Computed values

According to rev-vdW-DF2, HfTiBr3Cl3 [P-31m] (2 + 2 superlattice) (remark: doubtful: differences from other cells or methods may come from unequal k-meshes, smearings or other settings) has a magnetization M of 0.04 Bohr magnetons per atom.

According to PBEsol, LaLuV2O8 [I-4m2] (1 + 1 superlattice) has an average volume per atom of 13.8 Å3/atom.

According to MS2, Ba1 Cu2 O2 [I41/amd] (remark: doubtful: it includes the strain energy of another functional's geometry) has a formation energy of -1.40 eV atom⁻¹.

At the HSE06+D3 level, F2 Ir2 Se1 Te1 [P3m1] (periodic 1/1 multilayer) shows a crystal density of 9.661 g/cm3, an average nearest-neighbor distance of 2.369 Å, a length of lattice vector a of 3.542 Å, a unit-cell edge length c of 9.951 Å, an average nearest-neighbor distance around Se (CN = 3) of 2.379 Å and an average nearest-neighbor distance around Te (CN = 3) of 2.489 Å.

According to r²SCAN, Ge1 Sn1 Y2 [Amm2] (periodic 1/1 multilayer) has an average volume per atom of 25.2 Å3/atom.

At the PET-OMat-S (machine-learned potential) level, CoCuNiSi3 [R3m] shows a VRH shear modulus G of 36.44 GPa, a Young's modulus E in the Hill approximation of 101.1 GPa, an elastic stiffness constant C11 of 203.6 GPa, an elastic stiffness constant C12 of 125.8 GPa, an elastic stiffness constant C13 of 119.6 GPa and an elastic stiffness constant C33 of 213.3 GPa.

According to OFR2, SrAu2Sn2 [P4/nmm] has an average DOS within approximately ±0.4 eV of the Fermi level of 0.422 states/eV per atom.

According to SevenNet-l3i5 (machine-learned potential), C1 Mg1 Zn1 [F-43m] (periodic 1/1 multilayer) has a VRH shear modulus G of 73.68 GPa, a Young's modulus E in the Hill approximation of 184.3 GPa, a maximum zone-centre vibrational frequency of the computational cell of 432.3 cm⁻¹, a ν_VRH of 0.251, a longitudinal sound velocity vl (polycrystalline) of 6.902 km s⁻¹ and a polycrystalline transverse sound velocity of 3.982 km s⁻¹.

At the r2SCAN-L level, Cd1 Se1 Sn1 [Cmme] shows an average DOS within approximately ±0.4 eV of the Fermi level of 0.219 states/eV per atom.

According to PBEsol, Mo6AlPt [Pm-3] (1 + 1 superlattice) has a formation energy of -0.20 eV atom⁻¹.

At the PBEsol level, Ge1 Si1 Zr2 [Pmc21] (periodic 1/1 multilayer) shows a formation energy of -0.96 eV atom⁻¹.

At the PBEsol+U+SOC level, an isolated sheet of NpO2F2 (neptunyl difluoride) shows a VBM depth below vacuum of 9.34 eV.

As measured, Ni3Mn (Pm-3m) has a band gap of 0 eV (ordered fcc, metallic, no gap). According to HSE06, L12 Ni3Mn [Pm-3m] has a calculated electronic band gap of 0.00 eV.

At the HSE06 level, Au1 Ca1 Cu1 Sn2 [P2/m] (periodic 1/1 multilayer) shows an average DOS within approximately ±0.4 eV of the Fermi level of 0.313 states/eV per atom.

According to AM05, Co1 Fe2 Pt3 [P4/mmm] has an average DOS within approximately ±0.4 eV of the Fermi level of 0.981 states/eV per atom, a degree of spin polarisation around EF of -52.39 % and a highest spin magnetic moment among all atomic sites of 2.918 μB.

At the r²SCAN level, Ca1 Ge1 N1 Rh1 [P4/nmm] shows a formation energy of -0.83 eV atom⁻¹.

According to LDA, Fe2 Li2 Nb1 Sn2 Ta1 [P-4m2] (periodic 1/1 multilayer) has a me* of 0.43 m0.

At the HSE06 level, Ge1 La4 P1 Te2 [Cmmm] shows a calculated electronic band gap of 0.00 eV.

Measurements on GaAs (F-43m) find a volume of 22.59 Å³/atom (diffraction). At the r2SCAN-L level, wurtzite gallium monoarsenide shows an average volume per atom of 22.8 Å3/atom.

At the SG4 level, As1 Ge1 Mg1 Sb1 [I212121] (periodic 3/3 multilayer) shows an average volume per atom of 27.4 Å3/atom.

At the PET-OMat-S (machine-learned potential) level, Cu1 Ir2 Ti1 [P4/mmm] shows an average volume per atom of 14.0 Å3/atom.

At the LDA level, AlGaS2Te [Imm2] (1 + 1 superlattice) shows a median energy of optical transitions of 5.109 eV.

According to r²SCAN, Cd1 Hg1 Se2 [P-4m2] (periodic 1/1 multilayer) (remark: doubtful: the gap is so narrow that the bands may be crossed or inverted) has a calculated electronic band gap of 0.13 eV.

According to EAM (force field), Ni2ZrTi [Pm] (1 + 1 superlattice) (remark: doubtful: it relaxed to a cell whose proportions differ from the given one's by over 8%) has an average volume per atom of 14.9 Å3/atom.